Compound  Symmetry  Case  Theory  Remark  Result  measured
Mg2ZrTiO6  P4/mmm  -  DFT (PBEsol)  without LO-TO splitting  highest optical phonon frequency at Γ 861 1/cm  -
Zn6S2SeTe3  Cm  -  PBE0@PBE  -  theoretical direct band gap 2.782 eV  -
Pb2ZnF6  I4/mmm  -  DFT (LDA)  -  mean atomic volume 13.0 A^3/atom  -
Bi2Br2TiZr  -  sheet  vdW-DF-cx  doubtful  density of electronic states g(E) within roughly 0.2 eV on either side of the Fermi level 0.561 states/eV per atom  -
As3Ga4In4Sb5  Pmm2, #25  -  PET-OMat-S (machine-learned potential)  -  lowest optical-branch frequency at the BZ center (negative for an imaginary mode) 28.39 1/cm  -
NbReTe4  P3m1, #156  -  r²SCAN+rVV10  -  density of electronic states g(E) within roughly 0.2 eV on either side of the Fermi level 0.608 states/eV per atom; degree of spin polarisation around EF 12.61 %; largest on-site spin moment 1.404 μB  -
Cd2S5SeTe2Zn6  Cmm2, #35  +1% biaxial strain in the (001) plane  PET-OMAD-S (machine-learned potential)  -  strain energy per atom 1.069 meV per atom; ⟨σ∥⟩ (tension positive) 0.730 GPa  -
ZrTiSi2  Pmn21  +0.5% biaxial strain in the (001) plane  DFT (PBEsol)  -  mean atomic volume 16.0 A^3/atom  -
NbO4Y  Cmmm, #65  at 3 GPa  DFT (r2SCAN)  -  electron effective mass 0.88 mₑ  -
AlAsGaSb  P3m1, #156  -0.5% biaxial strain in the (0001) plane  DFT (PBE)  -  perpendicular strain ε⊥ along the (0001) normal 0.205 %  -
O6PbSnSr2  C2/m, #12  +4.5% biaxial strain in the (001) plane, other dimensions held  optB88-vdW  -  strain energy per atom 41.74 meV per atom; ⟨σ∥⟩ (tension positive) 9.056 GPa  -
Co2CuO4  Fd-3m, #227  +1.6% biaxial strain in the (001) plane, other dimensions held  DFT (PBE)  doubtful  density of electronic states g(E) within roughly 0.4 eV on either side of the Fermi level 0.629 states/eV per atom; degree of spin polarisation around EF -45.50 %  -
BiILaNa  P4/mmm, #123  -  DFT (PBE)  -  bulk modulus 31 GPa  -
rocksalt AgCl  -  -  GW (G0W0 from PBE)  -  theoretical bandgap energy 2.19 eV  band gap 3.25 eV (4.2 K, optical absorption)
NbMn3P4O16  Pm  -  DFT (r2SCAN)  -  largest on-site spin moment 4.540 μB  -
C2Ge3Si4Sn  Cm, #8  +1% uniaxial strain along [001]  DFT (PBE)  -  cell length a 12.40 Å; b-axis lattice constant 3.583 Å; lattice parameter c 9.062 Å; crystal density 4.483 g/cm^3; mean nearest-neighbour (NN) spacing 2.110 Å; min. Sn–1NN distance 2.249 Å  -
GeSb  P63/mmc  -  PW91  -  N(EF) 0.434 states/eV per atom; average electron speed at the Fermi level 8.544 10⁵ m/s  -
CdS4Zn3  Amm2, #38  -  PW91  -  orientationally averaged effective hole mass (harmonic average) 0.487 mₑ  -
IrPtSi2  P21/m, #11  -2.4% biaxial strain in the (001) plane  PET-OMat-S (machine-learned potential)  -  strain energy per atom 19.56 meV per atom; ⟨σ∥⟩ (tension positive) -8.980 GPa  -
C  Fd-3m  -0.5% biaxial strain in the (111) plane  AIREBO (force field)  -  mean atomic volume 5.6 A^3/atom  unstrained C (Fd-3m): volume 5.67 Å³/atom (diffraction)
fcc Au  -  at 2 GPa  DFT (PBE)  -  mean atomic volume 17.7 A^3/atom  Au (Fm-3m) at ambient pressure: volume 16.96 Å³/atom (diffraction)
rutile O2Ti  -  -  hybrid DFT (HSE06)  -  theoretical direct band gap 3.266 eV  smallest direct gap 3.2 eV (rutile)
InN5Sc4  Immm, #71  -0.8% biaxial strain in the (010) plane  PET-OMat-S (machine-learned potential)  -  strain energy per atom 1.848 meV per atom; ⟨σ∥⟩ (tension positive) -3.181 GPa  -
GaO3Sc  C2/m, #12  on the lattice of GaAlO3  DFT (PBE)  -  mean nearest-neighbour (NN) spacing 1.835 Å; average Sc-site bond length (6 nearest neighbors) 2.030 Å  -
stannite Cu2HgSiTe4  I-42m, #121  +1.5% uniaxial strain along [110], other dimensions held  DFT (PBE)  -  strain energy per atom 1.218 meV per atom  -
Ge2O6PbSr  P4/mmm, #123  +2.25% uniaxial strain along [001]  SevenNet-0 (machine-learned potential)  -  strain energy per atom 3.077 meV per atom; axial stress under uniaxial loading (tensile positive) 3.683 GPa  -
demicheleite-(I) (BiIS)  -  -  r²SCAN+D3(BJ)  -  electron effective mass 0.36 mₑ  -
h-NSc  -  -  DFT (PBE)  -  lowest optical-branch frequency at the BZ center (negative for an imaginary mode) 225.4 1/cm  -
PdSe2  Pa-3, #205  -3% uniaxial strain along [111]  PET-MAD-S 1.6 (machine-learned potential)  -  strain energy per atom 3.772 meV per atom; axial stress under uniaxial loading (tensile positive) -1.946 GPa  -
BeO4Se  I-4, #82  -  LAK  -  electron effective mass 0.66 mₑ  -
CaH4O4Zn  -  sheet, -0.5% biaxial strain in its plane  rev-vdW-DF2  doubtful  orientationally averaged effective hole mass (harmonic average) 1.256 mₑ  -
NiO  R-3m, #166  -  DFT (PBEsol)  -  shear modulus (VRH average) 77.28 GPa; Hill Young's modulus EH 207.9 GPa; stiffness matrix element C11 324.6 GPa; stiffness matrix element C12 165.7 GPa; stiffness matrix element C13 186.3 GPa; stiffness matrix element C33 288.4 GPa  shear modulus 89.5 GPa (trigonal, single crystal, 300 K, Hill average from single-crystal constants, ultrasonic pulse), Young's modulus 231.9 GPa (single crystal, 298 K, Voigt-Reuss-Hill average of measured pseudocubic elastic constants)